compound & space group & case & method & remark & result & experiment \\
\hline
Ti$_2$AgIn & P4/mmm & - & r2SCAN meta-GGA & - & net moment 0.58 μB/atom & - \\
Ir$_2$ZnAl & P4/mmm & - & DFT (PBEsol) & - & lowest optical phonon at the zone centre (negative if imaginary) 111.4 cm⁻¹ & - \\
MgSe & R3m & [1$\bar{1}$00] axis strained uniaxially by -1.6% & HSE06 hybrid DFT & - & computed band gap 3.66 eV & unstrained MgSe (zincblende, F-43m): band gap = 4.0 eV \\
Tl$_3$NbO$_4$ & Imm2 & under 6 GPa & r2SCAN meta-GGA & - & volume 18.3 Å³/atom & - \\
W$_2$Ru$_5$Ir & Amm2 & - & DFT (PBEsol) & - & lowest optical phonon at the zone centre (negative if imaginary) 105.6 cm⁻¹; electron-phonon coupling constant λ 0.454; electrons' mean free path at 300 K 5.796 nm & - \\
AgAl$_3$As$_2$Se$_2$ & P$\bar{4}$m2 & - & DFT (PBEsol) & - & bulk modulus 66 GPa & - \\
MgScCuSn & F$\bar{4}$3m & - & DFT (PBEsol) & - & energy of formation -0.30 eV/atom & - \\
ordered CaSn$_{0.5}$Ge$_{0.5}$As$_2$ & I$\bar{4}$ & - & r2SCAN meta-GGA & - & energy of formation -0.61 eV/atom & - \\
Sr$_3$S$_2$Te & P$\bar{3}$m1 & in the Ba$_3$S$_2$Te lattice & SOGGA11-X & - & computed band gap 4.25 eV & - \\
AuGaTe$_2$ & I$\bar{4}$2d & uniaxial ε_[110] = +3.6%, ε$_⊥$ = 0 & DFT (PBEsol) & - & mean distance to the nearest neighbour 2.686 Å; shortest distance from Ga to its first shell of neighbours 2.674 Å; longest distance from Ga to its first shell of neighbours 2.700 Å & - \\
HfMo$_2$O & Cmmm & - & r2SCAN meta-GGA & - & volume 14.5 Å³/atom & - \\
Mg2AsP7 & P1 & - & HSE06 hybrid DFT & - & highest zone-centre vibration of the computed cell 495.4 cm⁻¹; energy of mixing from MgP4 and MgAs4 in the P21/c structure 11.29 meV/atom & - \\
Pd$_3$MgO$_6$ & Cmmm & - & DFT-LDA & doubtful: the gap is so narrow that the bands may be inverted & hole mass (harmonic mean over directions) 1.388 m_e & - \\
TiNb$_2$Mo$_3$ & Cmm2 & (100) plane strained biaxially by +2.4% & DFT (PBEsol) & - & density of states within about 0.2 eV of the Fermi level 1.058 states/eV per atom; energy relative to the unstrained cell 19.46 meV/atom; mean in-plane stress, positive in tension 7.462 GPa & - \\
W3Al4 & I4/mmm & on the lattice of W3Si4 & DFT (PBEsol) & - & density of states within about 0.2 eV of the Fermi level 0.676 states/eV per atom & - \\
ordered CsO$_4$I$_{0.5}$Br$_{0.5}$ & I$\bar{4}$m2 & (001) plane strained biaxially by +1.5% & DFT-LDA & - & volume 20.0 Å³/atom & - \\
VMnIrNi & Pmmm & uniaxial ε_[100] = +2%, ε$_⊥$ = 0 & r2SCAN meta-GGA & doubtful & net moment 0.61 μB/atom & - \\
ordered Ga$_{0.75}$Al$_{0.25}$P$_{0.25}$As$_{0.75}$ & Pmm2 & (001) plane strained biaxially by +1% & GFN1-xTB (tight binding) & - & volume 23.3 Å³/atom & - \\
ScLaPt$_2$Al$_2$ & P$\bar{3}$m1 & - & DFT (PBEsol) & - & density of states within about 0.2 eV of the Fermi level 0.686 states/eV per atom; shear modulus (Hill average) 22.49 GPa; Young's modulus (Hill average) 62.93 GPa; elastic constant C11 195.4 GPa; elastic constant C12 107.0 GPa; elastic constant C13 69.94 GPa & - \\
LiCaAs & P$\bar{6}$m2 & - & SCAN & - & volume 21.4 Å³/atom & - \\
Cs$_2$Rb$_2$AuI$_3$ & Cmmm & - & DFT (PBEsol) & - & elastic Debye temperature 96.23 K & - \\
YGa & Cmcm & - & DFT (PBEsol) & - & volume 23.2 Å³/atom & volume = 23.79 Å³/atom (diffraction) \\
YSO & Cmce & - & HSE06 hybrid DFT & - & volume 16.5 Å³/atom & - \\
ZrNbSi$_2$O$_7$ & C2 & in the ZrVSi$_2$O$_7$ lattice & DFT (PBEsol) & doubtful: a missing or small moment may come from starting with too little spin, or none & density of states within about 0.4 eV of the Fermi level 0.352 states/eV per atom & - \\